DFT results

Calculations on CaCd2P2 [P-3m1] (temperature: 300) with Boltzmann equation in r2SCAN yield an orientationally averaged κ_lat at 300 K from r2SCAN of 3.5 W/(m K), a minimum principal component of κph(300 K) from the BTE at the r²SCAN level of 2.91 W/(m K), a κL,max/κL,min at 300 K (r2SCAN, BTE) of 1.30, a ⟨Γ/ω⟩ (phonon BTE, r2SCAN, 300 K) of 2.4 % and a Wigner coherence term as a fraction of the total lattice thermal conductivity at 300 K (r2SCAN, Boltzmann transport) of 2 %. Calculations on Cu₂GaAlS₄ [I4̄, No. 82] with Boltzmann equation in r2SCAN yield an orientationally averaged κ_lat at 300 K from r2SCAN of 8 W/(m K). With Boltzmann equation in r2SCAN, we obtain for AlTaO₄ (aluminum tantalate) [I4₁md, No. 109] (temperature: 300) an orientationally averaged κ_lat at 300 K from r2SCAN of 10.8 W/(m K). Measurements on AlTaO4 (C2/m) find a thermal conductivity of 3.9 W/(m K) (polycrystal, 94.5% dense, 298 K, laser flash with DSC heat capacity). With Boltzmann equation in r2SCAN, we obtain for Na₂TiN₂ [C2/c, No. 15] (temperature: 300) an orientationally averaged κ_lat at 300 K from r2SCAN of 6.78 W/(m K). With Boltzmann equation in r2SCAN, we obtain for Cs₂CaSnO₄ [P2₁/m, No. 11] (temperature: 300) an orientationally averaged κ_lat at 300 K from r2SCAN of 1.16 W/(m K), a minimum principal component of κph(300 K) from the BTE at the r²SCAN level of 0.92 W/(m K), a κL,max/κL,min at 300 K (r2SCAN, BTE) of 1.41, a ⟨Γ/ω⟩ (phonon BTE, r2SCAN, 300 K) of 4.7 % and a Wigner coherence term as a fraction of the total lattice thermal conductivity at 300 K (r2SCAN, Boltzmann transport) of 23 %. Calculations on LuRh₃O₆ [C2/m, No. 12] (temperature: 300) with Boltzmann equation in r2SCAN yield an orientationally averaged κ_lat at 300 K from r2SCAN of 18.7 W/(m K), a minimum principal component of κph(300 K) from the BTE at the r²SCAN level of 7.51 W/(m K), a κL,max/κL,min at 300 K (r2SCAN, BTE) of 3.81, a ⟨Γ/ω⟩ (phonon BTE, r2SCAN, 300 K) of 1.0 % and a Wigner coherence term as a fraction of the total lattice thermal conductivity at 300 K (r2SCAN, Boltzmann transport) of 2 %. With Boltzmann equation in r2SCAN, we obtain for Ti₃Ru₂CuSb₃ [Imm2, No. 44] (temperature: 300) an orientationally averaged κ_lat at 300 K from r2SCAN of 11.93 W/(m K).